InN in F-43m, +2% uniaxial strain along [110], other dimensions held / LAK (remark: doubtful: so small a gap may close between the k-points) / computed Eg: 0.08 eV; vs measured: unstrained InN (zincblende, F-43m): band gap 0.61 eV (direct)
Sn4HfS4Se6 in P3m1, on the lattice of Sn4GeS4Se6 / HSE06+D3(BJ) / computed Eg: 1.30 eV
BaAg2Br8 in I422, uniaxial strain ε = +1% along [110] / r2SCAN (remark: doubtful: it relaxed to a cell whose proportions differ from the given one's by over 8%) / computed Eg: 0.25 eV
Ca2TaNO3 in Cmcm / r2SCAN / computed Eg: 1.41 eV
KH2I in Pmmn / PBEsol / computed Eg: 4.31 eV
Cs2Sn2Br4ClI in Amm2 / HSE06 / computed Eg: 1.46 eV
CdTe, +4.5% uniaxial deformation along [110], cell otherwise fixed / PBEsol / computed Eg: 0.44 eV; vs measured: unstrained CdTe (F-43m): band gap 1.44 eV
rhombohedral Al4C3, uniaxial strain ε = -1.2% along [11-20] / HSE06 / computed Eg: 2.07 eV; vs measured: unstrained Al4C3 (R-3m): band gap 3.0 eV (approximate value)
Na2AlGaSe4 in I-42m / HSE06 / computed Eg: 3.03 eV
4H-ZnS, uniaxial strain ε = +0.8% along [0001] / HSE06 / computed Eg: 3.39 eV; vs measured: unstrained ZnS (4H, P63mc): band gap 3.85 eV
Ge5SSe2Te2 in R3m / r2SCAN (remark: doubtful: it relaxed to a cell whose proportions differ from the given one's by over 8%) / computed Eg: 0.58 eV
yuanjiangite (AuSn), uniaxial strain ε = +0.5% along [0001] / r2SCAN / computed Eg: 0.00 eV; vs measured: unstrained AuSn (B8_1, P63/mmc): band gap 0 eV (a metal, no gap)